First-principles data

PuYCs2S4 in P2/m by HSE06 → calculated E_gap 1.9 eV
CdAgTeBr in R3m by HSE06 → calculated E_gap 1.7 eV
Cs2MnSe3 in Cmcm by HSE06 → calculated E_gap 0.1 eV
ZnK3F5 in I4/mcm by HSE06 → calculated E_gap 6.5 eV
CoBiBa2O5 in Cmc2_1 by HSE06 → calculated E_gap 2.6 eV
K2CdSe2O6 in R-3m by r2SCAN → calculated E_gap 4.5 eV [observed: band gap 4.77 eV (powder, UV-vis diffuse reflectance)]
RbCsI2 in P4/mmm by HSE06 → calculated E_gap 4.8 eV
Ag2SF in Imma by HSE06 → calculated E_gap 0.0 eV
Ga3In4AuBa2 in P-4m2 by r2SCAN → calculated E_gap 0.0 eV
LiGdRhSb in F-43m by HSE06 → calculated E_gap 1.0 eV
SbS2 in C2/m by GW (G0W0 from r2SCAN) → calculated E_gap 1.7 eV
silver tetrafluoroaurate in I4/mcm by HSE06 → calculated E_gap 2.7 eV